DD-PBE0 predicts that C4Cl3CoO4Si (#146) (under uniaxial strain of -0.75% in the [11-20] direction) has a calculated bandgap of 7.44 eV. DD-RSH-CAM predicts that C2H12F6N2Si (#15) has a calculated bandgap of 13.73 eV. LDA predicts that ZrAu2Al (#194) (-2.4% (0001) biaxial strain, out-of-plane dimension fixed) has a calculated bandgap of 0.00 eV. HSE06 predicts that Nb2Pd4InGa (#47) (sheared by +6.75% between the [001] and [100] axes) has a calculated bandgap of 0.00 eV. HSE06 gives SrMgSb (#139) a calculated bandgap of 0.00 eV. HSE06 gives Zr6MnSn2 (#189) (at 4 GPa) a calculated bandgap of 0.00 eV. HISS gives UBiTe (P4/nmm) (+3% biaxial strain in the (001) plane) a calculated bandgap of 0.00 eV. PBEsol predicts that Sr8RuRhO12 (#148) has a calculated bandgap of 0.15 eV. revPBE0 gives Na2La2SbCl5 (#139) (at 2 GPa) a calculated bandgap of 0.85 eV. GW (G₀W₀@r²SCAN) gives Zn5Se4Te (#160) a calculated bandgap of 1.74 eV. r²SCAN+D3(BJ) gives Hf2Ti2SnS10 (#12) (at 4 GPa) a calculated bandgap of 0.29 eV. OFR2 predicts that Ru3Co4Sn2 (#164) (remark: not the ground state) has a calculated bandgap of 0.00 eV. HSE06+D3(BJ) predicts that SbOBr2I (C2/m) has a calculated bandgap of 0.00 eV. HSE06 gives CdGeTeO6 (#149) a calculated bandgap of 3.86 eV. evGW0@r²SCAN predicts that SiGe5O12 (#8) (at 3 GPa) has a calculated bandgap of 7.01 eV. r²SCANh predicts that PbS3 (#11) (at 1.5 GPa) (remark: doubtful) has a calculated bandgap of 0.49 eV. sX-LDA gives CaLiGa3 (#119) a calculated bandgap of 0.00 eV. HSE06 gives Ga2InP2As (Pmm2) a calculated bandgap of 1.56 eV. r2SCAN predicts that Hg2Be3Se3Te2 (#8) (+2% strain along the [010] axis, no transverse cell relaxation) has a calculated bandgap of 0.90 eV. PBEsol predicts that Al2GeSe (#122) (-2.4% (001) biaxial strain, out-of-plane dimension fixed) has a calculated bandgap of 0.96 eV. r²SCAN-L gives Pt3PdSe8 (#166) (sheared by +1.8% between the [11-20] and [0001] axes) a calculated bandgap of 0.00 eV. HSE06 predicts that filled beta-cristobalite-type CsTaN2 has a calculated bandgap of 3.09 eV. Experimentally, it has a band gap of 2.2 eV (powder, diffuse reflectance). optB86b-vdW gives TaSiGe (#151) (under uniaxial strain of -2.4% in the [0001] direction) a calculated bandgap of 0.00 eV. As measured, unstrained TaSiGe (phase not stated) has a band gap of 0 eV (metallic, no gap). r²SCAN+D3(BJ) gives Ti2SnSe6 (P-31m) (+2.4% shear strain between [11-20] and [1-100]) a calculated bandgap of 0.00 eV. rev-vdW-DF2 predicts that ZrTiWTe6 (#149) has a calculated bandgap of 0.00 eV. PBEsol+DMFT gives MnGaB (#65) a calculated bandgap of 0.00 eV. r²SCAN+rVV10 predicts that C8H7BrO2 (#2) (biaxial ε∥ = +2%, (001) plane) has a calculated bandgap of 2.66 eV. PBEsol predicts that Pt4Co4Al (#139) has a calculated bandgap of 0.00 eV. LDA gives MoGe2 (#180) (+1.5% (0001) biaxial strain, out-of-plane dimension fixed) a calculated bandgap of 0.00 eV. In experiments on unstrained MoGe2 (phase not stated), the band gap is 0 eV (metallic, no gap). MS0 predicts that Sn4ZnSe5 (#79) has a calculated bandgap of 0.37 eV. HSE06 gives Rb3NaAu2Sb2 (Pm) a calculated bandgap of 1.29 eV. HSE12 predicts that BaAg2GeS3Se (P21) (-3% biaxial strain in the (100) plane, other dimensions held) has a calculated bandgap of 1.89 eV.